First-principles data

* InCu2Sb (P21/m): PET-OMat-S (machine-learned potential) shear modulus (Hill average) 23.17 GPa, Young's modulus (Hill average) 61.78 GPa, Poisson's ratio (Hill average) 0.333, longitudinal speed of sound in a polycrystal 3.400 km/s, transverse speed of sound in a polycrystal 1.700 km/s, elastic Debye temperature 213.4 K
* monoclinic NbMoSe₄ (No. 6): rVV10 energy of formation -0.69 eV per atom
* tetragonal GaScAl₂N₄ (No. 119): optB86b-vdW (remark: doubtful: it includes the strain energy of another functional's geometry) energy of formation -1.22 eV per atom
* orthorhombic Zr₂WGe₆ (No. 21): PET-OMat-S (machine-learned potential) energy of formation -0.33 eV per atom
* CeScNi2Bi2 (P-4m2), on the lattice of LaCeNi2Bi2: DFT-PBEsol (remark: doubtful) density of states within about 0.2 eV of the Fermi level 1.466 states/eV per atom
* monoclinic Sr₂CaIrS₆ (No. 14): MACE-MPA-0 (machine-learned potential) shear modulus (Hill average) 17.45 GPa, Young's modulus (Hill average) 46.52 GPa, Poisson's ratio (Hill average) 0.333, longitudinal speed of sound in a polycrystal 4.024 km/s, transverse speed of sound in a polycrystal 2.015 km/s, elastic Debye temperature 236.1 K
* monoclinic C₄H₁₁NO₂ (No. 14): CHGNet 0.3.0+D3(BJ) (machine-learned potential) volume 7.3 Å³ per atom [experiment: volume = 7.95 Å³/atom (200 K, diffraction)]
* monoclinic Ti₂PtSe₆ (No. 12), pressurized to 6 GPa: HSE06+D3(BJ) density of states within about 0.2 eV of the Fermi level 0.066 states/eV per atom